{"formula": "Bi8In3IrTa3SbO28", "sg": "P1, No. 1", "case": "(101) surface plane", "xc": "r2SCAN", "remark": "may be polar", "surface formation energy [J/m2]": 0.91}
{"formula": "Sr2Cu3NbO6", "sg": "P63/mcm, No. 193", "case": "(10-10) surface plane", "xc": "r2SCAN", "valence band maximum below the vacuum level [eV]": 2.99}
{"formula": "hexagonal neodymium sesquioxide", "xc": "HSE06", "remark": "4f levels left out", "computed min. direct gap [eV]": 5.67, "measured": "Nd2O3 (Ia-3): optical gap = 4.8 eV (give or take 0.1, at an unstated temperature, by spectroscopic ellipsometry, on an epitaxial film)"}
{"formula": "CuNi4O5", "sg": "I4/m, No. 87", "case": "ion: O, by: vacancy, directions: 1", "xc": "r²SCAN+U (on a learned potential's structures, which DFT didn't relax again where its forces were small, with any size correction from that potential's own relaxations)", "remark": "here with no correction for the supercell's size", "activation energy for oxygen migration by the vacancy mechanism along the most favourable path [eV]": 2.98}
{"formula": "Na2Ti4O9 (sodium tetratitanate)", "sg": "P-3c1, No. 165", "xc": "r²SCAN+rVV10", "Wulff-averaged surface energy [J/m2]": 0.91, "percentage area of the main crystallographic form in the equilibrium habit [%]": 40, "Wulff shape flatness": 2, "particle elongation (Gibbs–Wulff construction)": 1, "equilibrium morphology sphericity": 0.85, "formation energy at a particle size of 5 nm [eV atom⁻¹]": -3.030}
{"formula": "Ca3Sn2O7", "sg": "Cmc21, No. 36", "xc": "r2SCAN", "formation energy from the elements [eV atom⁻¹]": -2.61}
{"formula": "Cd2Cr3IrS8", "sg": "C2/m, No. 12", "xc": "r2SCAN", "net spin moment [μB/atom]": 0.00}
{"formula": "HfTi4N5", "sg": "P63/mmc, No. 194", "xc": "r2SCAN", "formation energy from the elements [eV atom⁻¹]": -1.91}